First-principles data

With r2SCAN+rVV10, we obtain for grossite (CaAl4O7) a bulk modulus of 125 GPa. Measurements on it find a bulk modulus of 123 GPa (single crystal, high-pressure synchrotron single-crystal X-ray diffraction).
Calculations on CuGa2O3(OH) (space group Pmn21) with r2SCAN+D4 yield a bulk modulus of 147 GPa.
With r2SCAN+rVV10, we obtain for CsGa3Th3Te3 (space group C2/m) a bulk modulus of 40 GPa.
Calculations on As2Te3 (space group P21/c) with r2SCAN+D4 yield a bulk modulus of 18 GPa. Experimentally, As2Te3 (C2/m) has a bulk modulus of 24 GPa (powder, high-pressure X-ray diffraction).
With r²SCAN, we obtain for Ru2ZrAl (space group P4/mmm) a bulk modulus of 204 GPa.
With r²SCAN, we obtain for ilmenite-type TiSnO3 a bulk modulus of 32 GPa. Experimentally, TiSnO3 (R-3) has a bulk modulus of 23 GPa (synchrotron powder diffraction in a diamond anvil cell to 19 GPa).
With r²SCAN, we obtain for Rb2BeO2 (space group P21/c) a bulk modulus of 40 GPa.
Calculations on MgNiAl6V8O32 (space group P1) with r2SCAN+rVV10 yield a bulk modulus of 62 GPa.